DFT results

compound; symmetry; system; measured; method; result
PtRb2C2(11-20) surface; P-3m1; 11.0 Å film; -; HSE06@PBE; electron affinity (EA) 1.16 eV
orthorhombic PtSi; Pnma; (001) surface, 8.9 Å film; -; GGA-PBEsol; "avg. NN distance r_NN 2.399 Å; film thickness t from the outermost nuclear positions 7.852 Å; closest atom–atom distance 2.373 Å"
ordered Sn0.5Si0.5O2(1 0 0) surface; P-42_1m; 8.9 Å film; -; GGA-PBEsol; surface formation energy 1.08 J/m2
SnGeS2; Pmc21; sheet, 3 layers; -; LDA; theoretical direct band gap 0.919 eV
ordered ZnTe0.5S0.5; P-4m2; -; -; GGA-PBEsol; atomic volume 23.4 Å^3/atom
InTlS2-II(11-20) surface; R-3m; 5.8 Å film; -; HSE06@PBE; electron affinity (EA) 3.71 eV
wurtzite CdTe(11-20) surface; -; 6.9 Å film; CdTe (F-43m): ionisation energy = 5.8 eV; PBEsol+D3; ionisation energy 5.38 eV
Al2GaP3(11-20) surface; P3m1; 5.8 Å film; -; HSE; theoretical direct band gap 1.256 eV
hcp Co(0001) surface; -; 18.1 Å film; -; LDA; "density of electronic states g(E) within roughly 0.2 eV on either side of the Fermi level 0.939 states/eV per atom; electron spin polarization in an energy window around E_F -62.88 %; largest atomic spin magnetic moment 1.668 μB"
Al6GaYIn4N12; P1; -; -; PET-MAD-S 1.6+D3(BJ) (machine-learned potential); atomic volume 12.5 Å^3/atom
rock-salt PbTe(0 0 1) surface; Fm-3m; 13.1 Å film; PbTe (Fm-3m): ionisation energy = 5 eV (photoemission threshold); HSE; ionisation energy 4.99 eV
Pb2MoZrHf2(0 0 1) surface; Immm; 7.6 Å film; -; GGA-PBE; E_vac − E_F 4.18 eV
Mg4ZnO5; I4/m; (110) surface, 9.4 Å film; -; GGA-PBEsol; "avg. NN distance r_NN 2.016 Å; film thickness t from the outermost nuclear positions 8.642 Å; closest atom–atom distance 1.942 Å"
RuCuAl4; I422; (100) surface, 8.9 Å film; -; vdW-DF-C09; E_vac − E_F 4.21 eV
chalcopyrite ZnSnP2; I-42d; (110) surface, 4.0 Å film; ZnSnP2 (I-42d): ionisation energy = 5.2 eV; GGA-PBEsol; ionisation energy 5.39 eV
Ti2NBr(11-20) surface; P-6m2; 9.3 Å film; -; GGA-PBE; surface formation energy 0.35 J/m2